Computed values

r²SCAN run on In3Ga3Sb2As4 in Cm, (010) slab, 6.4 Å thin film finished: mean distance to the nearest neighbour = 2.536 Å, distance between the film's outermost nuclei = 4.908 Å, shortest distance between two atoms = 2.440 Å
PBE0@PBE run on ordered Al0.5Ga0.5Cl3 in C2, two-dimensional structure, 2 monolayers finished: theoretical smallest direct gap = 6.084 eV
rSCAN run on GeMg2Se3 in P-3m1, (11-20) slab, 7.9 Å thin film finished: electron affinity = 3.62 eV
r²SCAN run on Pb2TeSe in P4/mmm finished: theoretical band gap = 0.41 eV; vs observed: PbSe0.5Te0.5 (alloy, Fm-3m): band gap = 0.3 eV (300 K, optical gap)
PBE run on ScBiSb2Te6, neutral Te vacancy (site 2 of 6) in a sheet, relative to the pure elements, supercell of 20 atoms (remark: doubtful: it includes the strain energy of another functional's geometry) finished: defect formation energy = 1.36 eV
r²SCAN run on In5AlAs4P2 in Pmm2, Si substituting for In (site 2 of 3), 1 in 10 finished: lattice constant a = 4.184 Å, lattice constant b = 12.69 Å, lattice constant c = 5.906 Å, mean distance from the doped site to its 4 nearest neighbours = 2.390 Å, change in volume per atom = -1.333 %
PET-OMat-S (machine-learned potential) run on ordered Ga0.25Al0.75N in P3m1, B on the Ga site, 1 out of 4 finished: substitution energy = 0.23 eV
HSE06@PBE run on B4 zinc oxide, (10-10) slab, 5.6 Å thin film finished: ionization energy = 7.37 eV; vs observed: ionisation energy = 7.82 eV ((10-10) face)
PBEsol run on fcc iridium in Fm-3m, (001) slab, 11.5 Å thin film finished: mean distance to the nearest neighbour = 2.662 Å, distance between the film's outermost nuclei = 9.410 Å, shortest distance between two atoms = 2.638 Å
PBEsol run on ordered W0.5Mo0.5Si2 in P21/m, (010) slab, 9.0 Å thin film finished: density of states within about 0.2 eV of the Fermi level = 0.465 states/eV per atom
HSE03 run on orthorhombic GeS in Pnma, sheet, 1 layer finished: ionization energy = 5.28 eV; vs observed: GeS (orthorhombic (GeS-type, Pnma)): ionisation energy = 5.7 eV (photoemission)
rev-vdW-DF2 run on WMo2S3Se3 in Cm, two-dimensional structure, 2 monolayers (remark: doubtful) finished: ionization energy = 5.00 eV
PET-OMat-S (machine-learned potential) run on ordered Sn0.5Ge0.5Te in Pm, neutral native Te interstitial, relative to the pure elements, supercell of 24 atoms finished: defect formation energy = 1.93 eV
PBE+D3 run on indium nitride in F-43m, (110) slab, 14.1 Å thin film finished: electron affinity = 4.85 eV; vs observed: InN (P63mc): electron affinity = 5.8 eV (approximate value)
r²SCAN run on InGaAs2 in Pmn21, (100) surface, 8.3 Å film finished: ionization energy = 5.38 eV
PBEsol+D3 run on Bi2Sb2Se3Te3 in C2/m (remark: doubtful: it includes the strain energy of another functional's geometry) finished: energy of formation = -0.26 eV/atom